First-principles data

Within PET-OMat-S (machine-learned potential), orthorhombic HgGe2SnTe4 (Cmmm, orthorhombic) (remark: without LO-TO splitting) is found to have a top zone-centre optical mode of 135 cm-1. Within r2SCANh, trigonal Hf2SnS4Se2 (P3m1, trigonal) (+0.75% equibiaxial strain in (0001)) is found to have a strong optical absorption onset E_onset at 10 μm⁻¹ of 2.662 eV, a reflectance R at λ = 589 nm of 26.79 %, an optical constant n at 589 nm of 3.146, a k (589 nm) of 0.003, an optical constant n at 193 nm of 2.491 and a k (193 nm) of 1.676. rhombohedral PdSe (R-3m, rhombohedral) (using the PtSe cell parameters) was studied in rVV10, where its DOS near E_F (about ±0.2 eV) equals 0.617 states/eV per atom, its Fermi velocity averaged over the Fermi surface equals 5.896 10⁵ m/s, its polycrystalline shear modulus in the Voigt-Reuss-Hill approximation equals 15.11 GPa, its polycrystalline Young's modulus (Hill) equals 41.54 GPa, its C11 equals 92.63 GPa and its C12 equals 60.96 GPa. Within HSE06, cubic CaSiO3 perovskite (under 3 GPa) is found to have a computed band-gap energy of 6.03 eV. Within HSE06+BSE, rhombohedral Rb3SbF6 (R3, rhombohedral) is found to have an E_B of the lowest-lying direct exciton of 1.891 eV, a lowest optically allowed excitonic transition energy of 3.815 eV and a n(589 nm) with excitonic effects of 1.649. tetragonal EuMg2AgSi (I4mm, tetragonal) was studied in r²SCAN, where its DOS near E_F (about ±0.2 eV) equals 1.465 states/eV per atom, its spin polarization P close to the Fermi level equals 74.32 % and its largest local spin magnetic moment μ_spin equals 6.493 μ_B. Within AM05, tetragonal CuGa2PS2 (I-4m2, tetragonal) (under uniaxial strain of +4.5% in the [001] direction, other dimensions fixed) is found to have a directional harmonic mean hole mass ⟨1/m_h*⟩⁻¹ of 0.257 m_0, an energy relative to the unstrained structure of 13.38 meV per atom and a σ (uniaxial, tension positive) of 4.945 GPa. Within r2SCAN+rVV10, tetragonal Ba2MnPtN (P4/mmm, tetragonal) (under 4 GPa) is found to have a total magnetic moment per atom of 0.00 μB/atom. Within r²SCAN, Mn6PtAl (Pm-3) is found to have a C44 of 46.63 GPa, a largest local spin magnetic moment μ_spin of 3.754 μ_B, a Voigt-Reuss-Hill Poisson ratio ν_VRH of 0.253, a v_L (polycrystal) of 4.870 km s⁻¹, a shear sound speed (polycrystalline) of 2.802 km s⁻¹ and a Θ_D (elastic) of 374.0 K. Within WC, NiPt3 (P4/nmm) is found to have a DOS near E_F (about ±0.2 eV) of 1.674 states/eV per atom, a spin polarization P close to the Fermi level of -12.61 % and a largest local spin magnetic moment μ_spin of 0.572 μ_B. triclinic ZrTi3B2 (P1, triclinic) (P1 ordering, 41% unlike pairs) was studied in PBEsol, where its volume per atom equals 13.6 Å³/atom. Within HSE06+D3, MoSe2 (P-6m2) is found to have a volume per atom of 20.7 Å³/atom. Within HSE06+D3(BJ), anorpiment (As2S3) is found to have a strong optical absorption onset E_onset at 10 μm⁻¹ of 3.317 eV, a reflectance R at λ = 589 nm of 21.63 %, an optical constant n at 589 nm of 2.739, a k (589 nm) of 0.000, an optical constant n at 193 nm of 2.332 and a k (193 nm) of 1.885. Experiment gives As2S3 (amorphous) a refractive index of 2.4 (fiber glass). monoclinic OsS2I12 (C2/m, monoclinic) was studied in rMS-RPBEl, where its total magnetic moment per atom equals 0.13 μB/atom. monoclinic HfV2C2 (C2, monoclinic) was studied in PET-OMAD-S (machine-learned potential), where its volume per atom equals 11.7 Å³/atom. gamma-TiAl (P4/mmm, tetragonal) was studied in PBEsol, where its DOS near E_F (about ±0.2 eV) equals 0.929 states/eV per atom and its Fermi velocity averaged over the Fermi surface equals 3.605 10⁵ m/s. Within PBEsol, monoclinic NiPd2Sn4 (Cm, monoclinic) (-3% equibiaxial strain in (010)) is found to have a computed band-gap energy of 0.00 eV. Within TASK, hexagonal Y6PdIn2 (P-62m, hexagonal) is found to have a DOS near E_F (about ±0.2 eV) of 1.082 states/eV per atom. Within QSGW, rhombohedral MgSc2SnO6 (R3, rhombohedral) is found to have a computed band-gap energy of 6.93 eV. tetragonal CaZn3In (I4mm, tetragonal) (-2% equibiaxial strain in (100)) was studied in PBEsol, where its DOS near E_F (about ±0.2 eV) equals 0.410 states/eV per atom, its energy relative to the unstrained structure equals 4.797 meV per atom and its average in-plane stress (tensile positive) equals -1.823 GPa. Within PET-OMat-S (machine-learned potential), fcc Ir is found to have a volume per atom of 14.5 Å³/atom. In experiments on it, the volume is 14.15 Å³/atom (diffraction). Within MEAM (force field), Co3Cu (P-6m2) (+1.6% biaxial strain in the (0001) plane) is found to have an energy relative to the unstrained structure of 5.580 meV per atom and an average in-plane stress (tensile positive) of 4.804 GPa. CoRuAl (I4mm) was studied in revTPSS, where its computed band-gap energy equals 0.00 eV. ScNiNS (P4/mmm) was studied in LDA, where its volume per atom equals 12.2 Å³/atom. MoReTe4 (P-6m2) was studied in HSE06 (remark: doubtful: the run may have ended in a false, metastable or unconverged electronic or spin state), where its total magnetic moment per atom equals 0.15 μB/atom. Within r²SCAN, cubic NpZn3 (Pm-3m, cubic) (remark: not the ground state) is found to have a total magnetic moment per atom of 0.00 μB/atom. Within r²SCAN, tetragonal CuPN2 (I-42d, tetragonal) (+2.4% equibiaxial strain in (001)) is found to have a computed band-gap energy of 2.13 eV. cubic BaNbS3 (Pm-3m, cubic) (+1% equibiaxial strain in (001)) was studied in AM05, where its DOS near E_F (about ±0.2 eV) equals 0.290 states/eV per atom, its energy relative to the unstrained structure equals 2.168 meV per atom and its average in-plane stress (tensile positive) equals 1.635 GPa. orthorhombic CoAuCu4 (Pmmm, orthorhombic) was studied in PBEsol, where its theoretical density equals 11.57 g cm⁻³, its mean nearest-neighbour (NN) spacing equals 2.505 Å, its lattice constant a equals 2.625 Å, its lattice parameter b equals 3.483 Å, its c lattice constant equals 8.006 Å and its average distance from the Co site to its 12 nearest neighbors equals 2.523 Å. tetragonal La2CoIn8 (P4/mmm, tetragonal) was studied in PBEsol, where its volume per atom equals 23.9 Å³/atom. Within PBEsol, tetragonal Sr2Ca2SbBiSe (I4mm, tetragonal) is found to have a volume per atom of 34.3 Å³/atom. Within WC, rhombohedral ScTi2CrO6 (R3, rhombohedral) (remark: doubtful) is found to have a DOS near E_F (about ±0.2 eV) of 0.396 states/eV per atom, a spin polarization P close to the Fermi level of -40.65 % and a largest local spin magnetic moment μ_spin of 2.260 μ_B.